| formula | space group | system | method | result | experimental value |
|---|---|---|---|---|---|
| Sc₄Bi₄Se₈TeS₃ | Pm | - | rev-vdW-DF2 | enthalpy of formation -1.03 eV atom⁻¹ | - |
| orthorhombic CaZrO3 | Pnma | +0.8% biaxial strain in the (010) plane | rigid-ion Morse (force field) | average volume per atom 13.1 Å³ per atom | unstrained CaZrO3 (Pnma): volume = 12.87 Å³/atom (diffraction) |
| rock-salt AmP | - | - | AM05 | calculated electronic band gap 0.00 eV | - |
| Pt3Ni4Cu | I4/mmm | - | EAM (force field) | GH 55.87 GPa; Hill Young's modulus EH 153.1 GPa; C11 242.2 GPa; C12 164.2 GPa; C13 180.1 GPa; C33 231.2 GPa | - |